Computed values

1. InGa3Al2N6 in P3m1: WC theoretical largest energy gap near the Fermi level 0.987 eV, theoretical energy separation between the highest filled and lowest empty states 0.987 eV
2. ordered Ga0.4Al0.6Sb in C2: RPBE (remark: doubtful: it includes the strain energy of another functional's geometry) formation energy from the elements -0.17 eV atom⁻¹
3. ordered Mg0.5Cd0.5Te(11-20) surface in R3m, 7.0 Å thin film: LAK theoretical E_gap 2.31 eV
4. FeNiP in P-62m, As on the P site (next to 3 Fe and 6 Ni), doped with 16.7% arsenic: GGA-PBEsol DOS near EF (about ±0.4 eV) 0.652 states/eV per atom, spin polarization near EF -49.20 %, cell spin magnetic moment 7.285 Bohr magnetons, maximum local spin moment 1.313 Bohr magnetons
5. CoFe(100) surface in Cmmm, 5.6 Å thin film: GGA-PBE magnetic moment 2.28 Bohr magnetons per atom
6. WTiC2 in R-3m, neutral Ti vacancy, 28-atom cell, from the pure elements: LAK (remark: doubtful: it includes the strain energy of another functional's geometry) energy of formation 4.32 eV
7. fcc Ir in Fm-3m, neutral interstitial C atom, supercell size: 27 atoms, reference: pure elements: GGA-PBEsol energy of formation 2.71 eV
8. InGa6YN8 in P-42m: GGA-PBE unit-cell parameter a 4.705 Å, c-axis lattice parameter 9.410 Å
9. InGaPSb in P2221: HSE06 hybrid DFT (remark: doubtful: the step to a band edge, which was taken from another method's bands, may not hold here) theoretical largest energy gap near the Fermi level 0.309 eV, theoretical energy separation between the highest filled and lowest empty states 0.309 eV
10. SnGe9Si2 in P3m1, Ga substituting for Sn, 1 in 4: DFT-LDA (remark: doubtful: the moment doesn't fit the electron count, so bands are partly filled on this k-mesh) theoretical energy separation between the highest filled and lowest empty states 0.000 eV
11. TaSi5C6 in P3m1, N substituting for C (site 3 of 6), 1 in 24: GFN1-xTB (tight binding) DOS near EF (about ±0.4 eV) 0.193 states/eV per atom
12. PtMn in P4/mmm: GGA-PBEsol unit-cell parameter a 2.744 Å, c-axis lattice parameter 3.691 Å; vs experiment: a = 2.827, c = 3.669 Å (diffraction)
13. WMoSe2Te2 in P3m1, neutral W-on-Te antisite (next to 3 Mo), 24-atom cell: rev-vdW-DF2 average outward relaxation of the first-neighbor shell around the defect -0.188 Å, greatest distance moved by any host atom 0.204 Å
14. CdTe, (110)-oriented slab, approx. thickness 9 Å, S instead of the outermost Te: GGA-PBE ionization potential (IP) 5.43 eV
15. Ge3C in P2/m, neutral C interstitial, 32-atom cell, Ge-rich: SevenNet-l3i5 (machine-learned potential) energy of formation -0.60 eV
16. LaSb2 in Cmce: GGA-PBE (remark: doubtful) DOS near EF (about ±0.4 eV) 0.404 states/eV per atom